First-principles data

Q: What does DFT-HSE06 give for PuBaRb$_{2}$O$_{6}$ (R-3)?
A: The computed smallest direct gap is 2.49 eV.

Task: estimate the DFT-HSE06 result for PdTl$_{2}$Br$_{5}$Cl (I4).
Answer: computed smallest direct gap 1.29 eV

Q: What does DFT-HSE06 give for TiLa$_{2}$CaO$_{6}$ (P2$_{1}$/c)?
A: The computed smallest direct gap is 5.03 eV.

Q: What does DFT-HSE06 give for HfNa$_{2}$Se$_{3}$ (C2/m)?
A: The computed smallest direct gap is 2.60 eV.

Task: estimate the DFT-r2SCAN result for NaScTiF6 (P-31c).
Answer: computed smallest direct gap 1.00 eV

Task: estimate the HSE06+D3 result for NbNa$_{4}$S$_{2}$F$_{3}$ (P3m1).
Answer: computed smallest direct gap 2.25 eV, density 3.65 g cm⁻³ and energy relative to the most stable decomposition products 17 meV/atom

Task: estimate the DFT-HSE06 result for GaGe2As (R3m).
Answer: computed smallest direct gap 1.11 eV

Q: What does DFT-HSE06 give for Pd2PtS6 (P21/c)?
A: The computed smallest direct gap is 1.86 eV.

Q: What does DFT-HSE06 give for RhHgRbCl$_{6}$ (Imma)?
A: The computed smallest direct gap is 2.01 eV and the bandgap calculated with spin–orbit coupling (SOC) is 1.96 eV.

Q: What does DFT-r2SCAN give for Mg2VO3 (Imm2)?
A: The computed smallest direct gap is 1.70 eV.

Q: What does HSE06+D3 give for sodium trifluorostannate (R3c)?
A: The computed smallest direct gap is 5.05 eV, the density is 4.01 g cm⁻³ and the energy relative to the most stable decomposition products is 25 meV/atom.

Task: estimate the DFT-HSE06 result for K2LiRhCl6 (C2/m).
Answer: computed smallest direct gap 3.35 eV

Q: What does rev-vdW-DF2 give for N$_{4}$H$_{4}$Cl$_{4}$ (P-1)?
A: The computed smallest direct gap is 2.02 eV.

Task: estimate the r2SCAN+U result for Co$_{2}$Ni$_{2}$O$_{5}$ (Cm).
Answer: computed smallest direct gap 0.89 eV

Task: estimate the DFT-r2SCAN result for CoLiF$_{4}$ (Cc).
Answer: computed smallest direct gap 1.08 eV

Task: estimate the DFT-HSE06 result for AgLi$_{2}$AsSe$_{4}$ (Pmn2$_{1}$).
Answer: computed smallest direct gap 2.07 eV

Q: What does r2SCANh give for BiNaO$_{2}$ (C2/c)?
A: The computed smallest direct gap is 2.14 eV, the bandgap calculated with spin–orbit coupling (SOC) is 2.15 eV, the density is 7.08 g cm⁻³ and the energy relative to the most stable decomposition products is -14 meV/atom.

Q: What does DFT-HSE06 give for LiAcF4 (I41/a)?
A: The computed smallest direct gap is 9.32 eV.

Q: What does DFT-HSE06 give for langasite-type Zn$_{3}$La$_{3}$SbSi$_{2}$O$_{14}$?
A: The computed smallest direct gap is 5.33 eV and the density is 5.49 g cm⁻³.

Task: estimate the DFT-HSE06 result for Lu$_{10}$O$_{23}$Se$_{4}$ (C2/c).
Answer: computed smallest direct gap 5.64 eV, density 7.68 g cm⁻³ and energy relative to the most stable decomposition products 32 meV/atom

Task: estimate the DFT-HSE06 result for bismuth monoiodide (P2$_{1}$/m).
Answer: computed smallest direct gap 1.47 eV
In experiments on BiI (C2/m), the band gap is 0.09 eV (ARPES).

Task: estimate the DFT-HSE06 result for RbK5O3 (R-3m).
Answer: computed smallest direct gap 2.18 eV

Q: What does DFT-HSE06 give for BaCsI$_{3}$ (Pnma)?
A: The computed smallest direct gap is 4.53 eV.

Task: estimate the DFT-HSE06 result for Sn$_{2}$InI$_{4}$Cl (Fmm2).
Answer: computed smallest direct gap 2.10 eV

Task: estimate the DFT-HSE06 result for MgRb$_{2}$SbI (P4/nmm).
Answer: computed smallest direct gap 1.54 eV

Q: What does DFT-HSE06 give for TlAuCl2 (C2/m)?
A: The computed smallest direct gap is 3.81 eV.

Task: estimate the DFT-HSE06 result for NaVN2 (R-3m).
Answer: computed smallest direct gap 0.27 eV

Task: estimate the DFT-HSE06 result for cupric oxide (I4/mmm).
Answer: computed smallest direct gap 3.47 eV and density 6.10 g cm⁻³
Measurements on CuO (C2/c) find a density of 6.4 g/cm³ (293 to 298 K).

Q: What does r2SCAN+U+rVV10 give for MnNa$_{2}$F$_{5}$ (P-1)?
A: The computed smallest direct gap is 1.71 eV.

Q: What does DFT-HSE06 give for TaThYO$_{6}$ (P1)?
A: The computed smallest direct gap is 5.10 eV, the density is 8.80 g cm⁻³ and the energy relative to the most stable decomposition products is 159 meV/atom.

Q: What does DFT-PBE give for SnAuF$_{8}$ (C2/m)?
A: The computed smallest direct gap is 0.55 eV.

Q: What does DFT-HSE06 give for HoNaRb$_{2}$F$_{6}$ (I4/m) (remark: 4f levels left out)?
A: The computed smallest direct gap is 9.02 eV.